First-principles data

Formula	Symmetry	System	Functional	Remark	Result	experimental value
GaP	-	-	LAK	-	computed largest gap near E_F 2.374 eV; computed HOMO-LUMO energy gap ΔE_HL 2.374 eV	band gap = 2.25 eV (p-type)
RhPb2	I4/mcm	(101)-oriented surface, 8.9 Å thick layer	r²SCAN	doubtful: it includes the strain energy of another functional's geometry	surface formation energy 0.60 J/m2	-
ordered Ta1.5Nb0.5O5	Pm	-	LDA	-	density ρ 5.676 g/cm3; mean nearest-neighbour distance 1.847 angstrom; a-axis lattice constant 5.622 angstrom; lattice parameter b 3.521 angstrom; c lattice constant 11.76 angstrom; interaxial angle β in the conventional cell 90.03 °	-
B2AlN3	I-4m2	(100) surface, 4.1 Å film	PBE0@PBE	-	CBM depth below vacuum 4.44 eV	-
CdTe	-	(110)-oriented surface, 14.0 Å thick layer	PBE	-	ionization potential (IP) 5.29 eV	ionisation energy = 5.8 eV ((110) face)
ordered In0.5Ga0.5Sb	P3m1	-	PBE	-	formation energy from the elements -0.11 eV/atom	-
SnO	Pmn21	2D form, 4 layers thick	r2SCAN+rVV10	-	mean nearest-neighbour distance 2.116 angstrom; mean interlayer distance 5.776 angstrom	-
ordered Zn0.5Cd0.5Bi2O6	Pm	-	PBE	doubtful: the gap is so narrow that the bands may be crossed or inverted	computed energy band gap 0.05 eV	-
Ca3Zr3Sn2C2	P-4m2	-	PBEsol	-	a-axis lattice constant 4.681 angstrom; c lattice constant 9.365 angstrom	-
SiC	R3m	neutral point defect Li_i, 54-atom supercell at +2% equibiaxial strain parallel to (111), C-rich growth conditions	PBEsol	doubtful	formation energy 1.45 eV	-
W2VMoSi8	P-1	-	PET-OMAD-S (machine-learned potential)	-	bulk elastic modulus 202 GPa	-
Hf2TiIrSi4	Pm	-	r2SCAN+rVV10	-	electronic density of states near the Fermi level (within about 0.4 eV) 0.429 states/eV per atom	-